Compound  Space group  Case  Method  Remark  Result  measured
tetragonal SrAu₅Zn  I-4m2  -  HSE06  doubtful: the k-mesh, or the interpolation on it, may be too coarse  electronic density of states near the Fermi level (within about 0.2 eV) 0.344 states/eV per atom  -
cubic MnPtSn  F-43m  in the UPtSn lattice  HSE03  -  electronic density of states near the Fermi level (within about 0.2 eV) 0.509 states/eV per atom; spin polarization around the Fermi energy -16.00 %; largest on-site spin moment 4.582 Bohr magnetons  unstrained MnPtSn (cubic half-Heusler, F-43m): ordered moment = 3.52 μB (for Mn, 2 K, powder neutron diffraction)
Ta9Ir  C2/m  -  PBEsol  -  electronic density of states near the Fermi level (within about 0.2 eV) 0.912 states/eV per atom  -
monoclinic Pb₂ZnHgTe₄  P2/m  P = 1.5 GPa  HSE06  -  electronic density of states near the Fermi level (within about 0.2 eV) 0.143 states/eV per atom  -
orthorhombic Nb₂PtPd₃  Pmm2  -1.5% equibiaxial strain in (100)  r²SCAN  -  electronic density of states near the Fermi level (within about 0.2 eV) 0.605 states/eV per atom; ΔE vs. the undeformed cell 8.537 meV atom⁻¹; average in-plane stress (σxx + σyy)/2 (tensile > 0) -5.581 GPa  -
hexagonal PdCu₅  P-62m  -  MS2  -  electronic density of states near the Fermi level (within about 0.2 eV) 0.350 states/eV per atom  -
tetragonal Ti₃Ru₄  I4/mmm  in the Ti₃Cu₄ lattice  LDA (VWN)  -  electronic density of states near the Fermi level (within about 0.2 eV) 0.973 states/eV per atom  -
orthorhombic Pt₅Zn₃  Cmmm  -  TM  -  electronic density of states near the Fermi level (within about 0.2 eV) 0.540 states/eV per atom  -